DFT results

Within DFT-r2SCAN, a 2D sheet of VS2 (vanadium disulfide) (remark: doubtful: a missing or small moment may come from starting with too little spin, or none) is found to have a density of states within about 0.2 eV of the Fermi energy of 0.774 states/eV per atom.
monoclinic ordered In0.75Ga0.25N in Cm was studied in DFT-PBEsol, where its minimum first-shell distance around Ga equals 1.967 angstrom and its first-shell Ga bond distance (max.) equals 2.032 angstrom.
Within DFT-r2SCAN, spinel disodium tungstate (-4.5% strain applied along the [111] axis) is found to have a strain energy of 6.866 meV atom⁻¹ and a uniaxial stress σ (positive in tension) of -3.583 GPa.
A 2D sheet of SnSe (tin monoselenide) (lattice fixed to that of GeSe) was studied in DFT-PBEsol, where its minimum optical phonon frequency ω_min at the Γ point (imaginary modes negative) equals 29.66 cm⁻¹.
tetragonal ordered PbZr0.5Ti0.5O3 in P4/mmm (external pressure of 6 GPa) was studied in DFT-PBE, where its harmonic mean of the directional hole effective masses equals 0.446 m_e.
Within PET-OMat-S (machine-learned potential), fluorite-type lanthanum dihydride is found to have a V/N of 15.1 Å³ per atom. Experimentally, LaH2 (Fm-3m) has a volume of 15.00 Å³/atom (diffraction).
orthorhombic NbHf4N5 in Immm was studied in DFT (LDA), where its calculated band gap equals 0.00 eV.
ScGaN2 in P4/mmm (at 6 GPa) was studied in DFT (LDA), where its V/N equals 9.9 Å³ per atom.